Task: estimate the rev-vdW-DF2 result for GaB$_{7}$P$_{8}$ [Pmm2].
Answer: enthalpy of formation 0.14 eV/atom

Q: What does GGA-PBE give for orthorhombic MgGeN$_{2}$ [Pna2$_{1}$] (under biaxial strain of -1.5% in the (001) plane)?
A: The unit-cell edge length a is 5.466 Å, the unit-cell parameter b is 6.559 Å, the unit cell dimension c is 5.269 Å, the D$_{calc}$ is 4.393 g cm⁻³, the average nearest-neighbor distance is 1.916 Å and the shortest Ge–X distance (X in the first shell) is 1.862 Å.
As measured, MgGeN2 (wurtzite-derived orthorhombic, Pna21) has a = 5.494, b = 6.611, c = 5.166 Å (powder, on the paper's own axes). As measured, unstrained MgGeN2 (Pna21) has a density of 4.41 g/cm³ (X-ray density, X-ray powder diffraction).

Q: What does GGA-PBE give for SrZrGe$_{2}$Si$_{2}$ [Imm2]?
A: The enthalpy of formation is -0.29 eV/atom.

Q: What does SevenNet-l3i5 (machine-learned potential) give for Pd$_{2}$GeIn [C222]?
A: The lowest ω$_{opt}$(Γ) (< 0 if imaginary) is -53.35 cm⁻¹.